According to LAK, SrPbO3 (Pm-3m) has a V/N of 15.6 Å^3/atom. In experiments on SrPbO3 (Pnma), the volume is 14.54 Å³/atom (diffraction).

At the PET-OMat-S (machine-learned potential) level, Si3C2Ge (P63mc) shows a V/N of 13.2 Å^3/atom.

According to PBEsol, orthorhombic MnCoFe6 (Pmm2) (under 16 GPa) has a V/N of 9.5 Å^3/atom.

At the PET-OMAD-S (machine-learned potential) level, alpha-Sn (Fd-3m) shows a V/N of 34.8 Å^3/atom. As measured, it has a volume of 34.19 Å³/atom (diffraction).